Computed values

We ran PBE on ZnFe2YP3 (Cmcm) and found that its mean atomic volume is 17 A^3/atom.
When Ge3Si (P-3m1) is calculated with PET-OMAD-S (machine-learned potential), the mean atomic volume is 22 A^3/atom.
We ran PBE on ZnAu2GeS4 (I-42m) (at 6 gigapascals) and found that its mean atomic volume is 20 A^3/atom.
When SnRh4As (R-3m) is calculated with PBEsol, the mean atomic volume is 17 A^3/atom.
When VHfSiGe (Pmm2) is calculated with PET-MAD-S 1.6 (machine-learned potential) (remark: doubtful: it relaxed to a cell whose proportions differ from the given one's by over 8%), the mean atomic volume is 16 A^3/atom.
We ran PBE on AlGaIn3Sb5 (P1) (Cm ordering, 37% unlike pairs) and found that its mean atomic volume is 34 A^3/atom.
When Pt2PdNiSi4 (Pm) (+2.4% biaxial strain in the (100) plane) is calculated with MACE-MPA-0 (machine-learned potential), the mean atomic volume is 15 A^3/atom.
When h-boron nitride (+1.5% strain applied along the [1-100] axis) is calculated with r²SCAN+rVV10, the mean atomic volume is 9 A^3/atom. Experimentally, unstrained BN (P63/mmc) has a volume of 9.04 Å³/atom (diffraction).
When RbNaLi2Cl6 (P4/mmm) (at 4.5 GPa) is calculated with vdW-DF2, the mean atomic volume is 22 A^3/atom.
When ZnMg2CdS3Se (Cm) (biaxially strained by -2.4% in the (001) plane) is calculated with r2SCAN, the mean atomic volume is 23 A^3/atom.
We ran r²SCAN+D3(BJ) on PNbS4 (Cm) and found that its mean atomic volume is 18 A^3/atom.
We ran SevenNet-0+D3(BJ) (machine-learned potential) on Al2GeSiO7 (Cm) and found that its mean atomic volume is 11 A^3/atom.
We ran PBEsol on Sn3HfSe8 (Pm-3m) and found that its mean atomic volume is 25 A^3/atom.
When L12 PdCu3 (Pm-3m) (+2% biaxial strain in the (111) plane) is calculated with PET-OMAD-S (machine-learned potential), the mean atomic volume is 12 A^3/atom. In experiments on unstrained PdCu3 (Pm-3m), the volume is 12.56 Å³/atom (diffraction).
We ran PBEsol on LuTaO4 (P-4m2) (at 4.5 GPa) and found that its mean atomic volume is 11 A^3/atom. Measurements on LuTaO4 (P2/c) at ambient pressure find a volume of 11.92 Å³/atom (diffraction).
When Ni2Co2GeSi (P-6m2) is calculated with PBE, the mean atomic volume is 11 A^3/atom.
When Sn3GeO8 (Immm) is calculated with PBE, the mean atomic volume is 12 A^3/atom.
We ran rev-vdW-DF2 on Sc2Ge2Te5 (P-3m1) and found that its mean atomic volume is 29 A^3/atom.
We ran PBE on AgCuIn2Se4 (Aem2) and found that its mean atomic volume is 27 A^3/atom.
We ran PBE on WZrSe2Te2 (P2/m) and found that its mean atomic volume is 27 A^3/atom.
When NbTaSb2 (Imm2) is calculated with PBE, the mean atomic volume is 22 A^3/atom.
When Ge5Si3 (P3m1) is calculated with GFN1-xTB (tight binding), the mean atomic volume is 23 A^3/atom.
When GeBiSb3Te7 (P3m1) is calculated with LDA, the mean atomic volume is 30 A^3/atom.
When MoZrGeSi3 (Amm2) is calculated with PBEsol, the mean atomic volume is 15 A^3/atom.
We ran Stillinger-Weber (force field) on Zn4CdS5 (P3m1) and found that its mean atomic volume is 21 A^3/atom.
When AgMnP (P-62m) is calculated with MACE-MPA-0 (machine-learned potential) (remark: not the ground state), the mean atomic volume is 16 A^3/atom.
We ran PET-OMAD-S (machine-learned potential) on SnSi (Pmma) and found that its mean atomic volume is 27 A^3/atom.
We ran PET-MAD-S 1.6 (machine-learned potential) on SnZrSr2O6 (I4/m) and found that its mean atomic volume is 14 A^3/atom.
When NiAl3 (nickel trialuminide) (R-3m) (biaxially strained by -1.5% in the (0001) plane) is calculated with LDA, the mean atomic volume is 13 A^3/atom.
We ran LDA on 3R-niobium disulfide and found that its mean atomic volume is 18 A^3/atom.
We ran r²SCAN+rVV10 on MoSTe (R3m) and found that its mean atomic volume is 21 A^3/atom.
We ran PET-OMat-S (machine-learned potential) on GeC (germanium carbide) (Pm) and found that its mean atomic volume is 13 A^3/atom.